Simulation summary

Q: What does optB86b-vdW give for cesium tetrachloromercurate in Pnma?
A: The bulk modulus is 13 GPa.

Q: What does LAK give for filled skutterudite Os₄CeP₁₂?
A: The bulk modulus is 178 GPa.
In experiments on it, the bulk modulus is 150 GPa (filled skutterudite, LaFe4P12 type, x-ray diffraction).

Q: What does optB86b-vdW give for zircon-type terbium vanadate?
A: The bulk modulus is 138 GPa.
Experiment gives it a bulk modulus of 122 GPa (zircon, powder, 300 K, high-pressure synchrotron XRD).

Task: estimate the vdW-DF2, Reuss's bound, as under hydrostatic pressure result for dicalcium nitride in R-3m.
Answer: bulk modulus 32 GPa
As measured, Ca2N (R-3m) has a bulk modulus of 45 GPa (synchrotron powder XRD in a diamond-anvil cell at room temperature).

Task: estimate the optB88-vdW result for hexagonal magnesium diboride.
Answer: bulk modulus 148 GPa
When it is measured, the bulk modulus is 142.5 GPa (ceramic, resonant ultrasound spectroscopy).

Task: estimate the revPBE+D3 result for sylvanite AuAgTe₄.
Answer: bulk modulus 32 GPa
Experimentally, it has a bulk modulus of 41.1 GPa (low-pressure monoclinic P2/c, single crystal, 300 K, high-pressure XRD).

Task: estimate the vdW-DF3-opt2 result for 2H-zinc sulphide.
Answer: bulk modulus 74 GPa
Experimentally, it has a bulk modulus of 76.4 GPa (single crystal).

Q: What does PBE0 give for In₂SrAs₂ in P6₃/mmc?
A: The bulk modulus is 51 GPa.

Q: What does r²SCAN+D4 give for V₆BaO₁₁ in P6₃/mmc?
A: The bulk modulus is 205 GPa.

Q: What does HSEsol, Reuss's bound, as under hydrostatic pressure give for α-quartz-type gallium orthoarsenate in P3₁21?
A: The bulk modulus is 33 GPa.

Task: estimate the vdW-DF3-opt2 result for skutterudite iridium triarsenide.
Answer: bulk modulus 133 GPa
In experiments on it, the bulk modulus is 150 GPa (skutterudite).

Task: estimate the PBE0 result for β-AgI in P63mc.
Answer: bulk modulus 26 GPa
As measured, it has a bulk modulus of 24 GPa (295 K).